| Formula | Symmetry | System | Theory | Remark | Result | experiment |
|---|---|---|---|---|---|---|
| Cu6 Mo1 Nb1 | P4/mmm | - | MACE-MPA-0 (machine-learned potential) | - | elastic tensor component C44 91.23 GPa; polycrystalline Poisson's ratio ν (Hill average) 0.395; polycrystalline P-wave velocity 5.144 km/s; shear sound speed (polycrystalline) 2.147 km/s; θ_D from elastic constants 305.2 K | - |
| Al2 Ga1 Mg1 Zn1 | I4mm | - | DFT-PBEsol | - | average volume per atom 17.9 Å³/atom | - |
| Be1 Se2 Zn1 | P3m1 | uniaxial [0001] strain of -4.5% | RS-DDH | - | theoretical direct gap E_g,dir 3.644 eV | - |
| Ba1 Mg3 Se4 | Pm-3m | - | PET-OMAD-S (machine-learned potential) | - | Voigt–Reuss–Hill shear modulus 30.00 GPa; VRH Young's modulus 75.63 GPa; highest Gamma-point phonon wavenumber of the calculated cell 236.6 cm-1; polycrystalline Poisson's ratio ν (Hill average) 0.260; polycrystalline P-wave velocity 4.644 km/s; shear sound speed (polycrystalline) 2.643 km/s | - |
| Au2 Pd1 | I4/mmm | - | AM05 | - | average volume per atom 16.2 Å³/atom | - |
| O4 Si1 Sn1 | Cmmm | - | GW (G0W0@r²SCAN) | - | theoretical bandgap 4.67 eV | - |
| Ca1 O2 Sr1 | P4/mmm | - | MACE-MPA-0 (machine-learned potential) | - | average volume per atom 15.9 Å³/atom | - |
| Ag1 In3 P2 Te2 | P-4m2 | - | DFT (LDA) | without LO-TO splitting | maximum zone-center phonon frequency (no LO-TO splitting) 305 cm-1 | - |
| Au5 In1 | P-62m | - | DFT (LDA) | - | E_f -0.10 eV/atom | - |
| Li2GeF6 | P-31m | - | revTPSS | - | average volume per atom 9.9 Å³/atom | Li2GeF6 (P321): volume = 10.48 Å³/atom (diffraction) |
| K1 Te1 | Pbam | -0.8% biaxial strain parallel to (001) | DFT-HSE06 | - | theoretical bandgap 1.52 eV | - |
| KBa2PO | P4/mmm | - | DFT-PBEsol | - | θ_D from elastic constants 274.3 K | - |
| As1 In2 P1 | R3m | +2% biaxial strain parallel to (0001) | GFN1-xTB (tight binding) | - | lowest optical-branch frequency at the BZ center (negative for an imaginary mode) 20.25 cm-1 | - |
| L12 CrNi3 | - | uniaxial [001] strain of -1% | DFT-PBEsol | - | lowest optical-branch frequency at the BZ center (negative for an imaginary mode) 215.8 cm-1 | - |
| TaAs2 | P6422 | - | PET-MAD-S 1.6 (machine-learned potential) | - | E_f -0.08 eV/atom | - |
| Au1 Cu1 Sr2 | R3m | - | DFT-r2SCAN | - | lattice parameter a 4.481 Å; unit cell dimension c 23.12 Å; mass density 5.400 g cm⁻³; nearest-neighbor distance averaged over all atoms 2.913 Å | - |
| Ge1 Hf1 Ni6 | P-6m2 | - | DFT-HSE06 | - | average volume per atom 11.8 Å³/atom | - |
| In3 Mg1 | Fmmm | - | r²SCAN+SOC | - | average DOS within approximately ±0.4 eV of the Fermi level 0.383 states/eV per atom | - |
| C1 N1 V1 W1 | Pm | - | MACE-MPA-0 (machine-learned potential) | - | lowest optical-branch frequency at the BZ center (negative for an imaginary mode) 118.7 cm-1 | - |
| Ba1 I6 Rb2 Sr1 | R3 | - | DFT-r2SCAN | - | mass density 3.626 g cm⁻³; nearest-neighbor distance averaged over all atoms 3.381 Å; lattice parameter a 8.977 Å; unit cell dimension c 22.78 Å; mean nearest-neighbour (NN) distance of rubidium for a coordination number of 6 3.733 Å | - |
| Pb6SnSe7 | R-3m | - | DFT-HSE06 | - | theoretical bandgap 0.58 eV | - |
| Ge2 Mo1 Si2 W1 | C2/m | - | DFT (LDA) | - | average DOS within approximately ±0.2 eV of the Fermi level 0.160 states/eV per atom | - |
| Al1 Si1 Y1 | P-6m2 | - | DFT-PBEsol | doubtful | intraband plasma frequency ω_p (E ∥ ab) 2.132 eV; Drude plasma frequency for light polarized along c 2.122 eV; ρ × λ parallel to the c axis 59.88 10⁻¹⁶ Ω m² | - |
| Pd1 Sn2 | Fm-3m | - | r²SCAN+SOC | - | average DOS within approximately ±0.2 eV of the Fermi level 0.370 states/eV per atom; mean magnitude of the group velocity on the Fermi surface 9.819 10⁵ m/s | - |